Simulation summary

B2 ScIr (Pm-3m) | vdW-DF2 | volume: 18.0 Å³ per atom; vs observed: volume 16.48 Å³/atom (diffraction)
tetragonal lanthanum gold antimonide LaAuSb2 (P4/nmm) | PBE+D3 | volume: 25.4 Å³ per atom; vs observed: volume 25.66 Å³/atom (diffraction)
orthorhombic potassium peroxide (Cmce) | rev-vdW-DF2 | volume: 18.9 Å³ per atom; vs observed: volume 19.10 Å³/atom (diffraction)
MoOCl2 (C2/m) | r²SCAN+U+rVV10 | volume: 19.9 Å³ per atom
orthorhombic lithium gallate (Pna21) | vdW-DF3-opt2 | volume: 10.9 Å³ per atom; vs observed: volume 10.75 Å³/atom (diffraction)
δ-tantalum nitride (Fm-3m) | LAK | volume: 10.8 Å³ per atom; vs observed: TaN (P6/mmm): volume 11.28 Å³/atom (diffraction)
M-type hexaferrite BaFe12O19 | B3LYP | volume: 11.2 Å³ per atom; vs observed: volume 10.75 Å³/atom (diffraction)
chromium aluminum carbide MAX phase (P63/mmc) | vdW-DF3-opt2 | volume: 11.0 Å³ per atom
α-potassium bifluoride (I4/mcm) | r²SCAN+D3 | volume: 13.0 Å³ per atom; vs observed: volume 13.68 Å³/atom (diffraction)
manganese orthosilicate olivine | r²SCAN+U, at 300 K with vibrations | volume: 11.8 Å³ per atom; vs observed: volume 11.62 Å³/atom (diffraction)
BaLa2ZnO5 (I4/mcm) | r²SCAN0 | volume: 15.2 Å³ per atom; vs observed: volume 15.37 Å³/atom (diffraction)
orthorhombic iron orthosilicate (Pnma) | RPBE | volume: 11.4 Å³ per atom; vs observed: volume 10.94 Å³/atom (153 K, diffraction)
Cs2KMnF6 (Fm-3m) | rVV10 | volume: 18.5 Å³ per atom
hexagonal Laves phase LaOs2 | vdW-DF2 | volume: 21.1 Å³ per atom; vs observed: LaOs2 (Fd-3m): volume 19.29 Å³/atom (diffraction)
rhombohedral CsYTe3O8 (R-3) | DFT (PBE) | volume: 18.3 Å³ per atom; vs observed: volume 17.48 Å³/atom (298 K, diffraction)
cubic rhenium monosilicide (P213) | optB86b-vdW | volume: 13.7 Å³ per atom; vs observed: volume 13.61 Å³/atom (diffraction)
cubic lanthanum zirconate (Fd-3m) | r²SCAN+rVV10 | volume: 14.3 Å³ per atom; vs observed: volume 14.35 Å³/atom (diffraction)
alpha-iron | DFT (r2SCAN) | volume: 11.7 Å³ per atom; vs observed: volume 11.64 Å³/atom (10 K, diffraction)
Magnéli phase V5O9 | DFT (PBE) | volume: 10.2 Å³ per atom; vs observed: volume 9.99 Å³/atom (diffraction)
orthorhombic calcium metatantalate | DFT (PBEsol) | volume: 12.3 Å³ per atom; vs observed: volume 12.41 Å³/atom (diffraction)
modified-fluorite ruthenium dioxide | vdW-DF3-opt2 | volume: 9.5 Å³ per atom; vs observed: RuO2 (P42/mnm): volume 10.46 Å³/atom (diffraction)
2MC-Sb5O7I | r²SCAN+D4 | volume: 19.3 Å³ per atom; vs observed: volume 19.20 Å³/atom (diffraction)
orthorhombic Ba3Dy2P4S16 (Pbcn) | B3LYP | volume: 27.2 Å³ per atom; vs observed: volume 24.72 Å³/atom (293 K, diffraction)
orthorhombic sodium tetrafluoroborate | PBE0 | volume: 12.3 Å³ per atom; vs observed: volume 12.11 Å³/atom (diffraction)